Calculated properties

When a neutral native lithium interstitial (Li_i) in InLiP2O7 (P2_1) (44-atom supercell, referenced to the pure elements) is calculated with PBEsol, the formation energy is -0.59 eV.

We ran PBEsol on K2HfH4F2 (Amm2) and found that its hole mass (harmonic mean over directions) is 1.737 m_e, its shear modulus (Hill average) is 28.91 GPa, its Young's modulus (Hill average) is 71.85 GPa, its highest zone-centre vibration of the computed cell is 1396 cm⁻¹, its Poisson's ratio (Hill average) is 0.243 and its longitudinal speed of sound in a polycrystal is 4.385 km/s.

We ran PBEsol on a neutral V vacancy (site 3 of 4) in V15Ru (Pm-3m) (32-atom cell) and found that its density of states within about 0.4 eV of the Fermi level is 1.366 states/eV per atom.

When SnTa4C2P (P-6m2) is calculated with r2SCAN, the lattice constant a is 3.271 Å, the lattice constant c is 12.60 Å, the density is 12.77 g/cm³, the mean distance to the nearest neighbour is 2.339 Å and the shortest distance between two atoms is 2.178 Å.

When the (100) surface plane of Ca2GeP2 (Cmc2_1) (7.6 Å thick film) is calculated with WC (remark: doubtful: it includes the strain energy of another functional's geometry), the surface energy is 0.84 J/m2.

We ran r2SCAN on the (001) surface plane of Al2Ir (Cmcm) (7.1 Å thick film) and found that its mean distance to the nearest neighbour is 2.441 Å, its distance between the film's outermost nuclei is 5.000 Å and its shortest distance between two atoms is 2.370 Å.

When YCo2Si2 (I4/mmm) is calculated with r2SCAN, the lattice constant a is 3.853 Å, the lattice constant c is 9.718 Å, the density is 6.052 g/cm³, the mean distance to the nearest neighbour is 2.404 Å and the shortest distance between two atoms is 2.254 Å. Experiment gives it a = 3.888, c = 9.734 Å (powder, X-ray diffraction).

We ran HSE06 on a (100)-oriented film of TiZrAs (approximately 8 Å thick) and found that its density of states within about 0.2 eV of the Fermi level is 0.710 states/eV per atom.

We ran r2SCAN on ruthenium-site rhenium (Re_Ru) in NiRu2Ba3O9 (P-3m1) (site fraction 1/4) (remark: not the ground state) and found that its net spin moment of the cell is 11 μB and its largest spin moment on one atom is 1.709 μB.

We ran rVV10 on a neutral lattice vacancy (V_P) (site 1 of 4) in P (Amm2) (24-atom supercell, referenced to the pure elements) and found that its formation energy is 0.66 eV.

We ran PBEsol on the (110) surface plane of Ni2FeMn (Pmmm) (6.0 Å thick film) (remark: not the ground state) and found that its density of states within about 0.2 eV of the Fermi level is 1.184 states/eV per atom, its spin polarisation near the Fermi level is -22.17 % and its largest spin moment on one atom is 3.440 μB.

When Zr2O (Pnnm) is calculated with PBEsol, the formation energy is -1.91 eV/atom.

We ran HSE06 on Pb substituting for Al in BaMgPdAl (R3m) (1 in 8) and found that its density of states within about 0.4 eV of the Fermi level is 0.557 states/eV per atom.

We ran HSE06 on the (10-10) surface of Sc2ZrN3 (P-3m1) (11.0 Å film) and found that its calculated band gap is 0.00 eV.

We ran HSE03 on Bi4Ba3Li4 (C2/m) and found that its density of states within about 0.4 eV of the Fermi level is 0.135 states/eV per atom.

We ran r2SCAN+D4 on Ga4AlNP4 (P1) and found that its calculated band gap is 1.94 eV.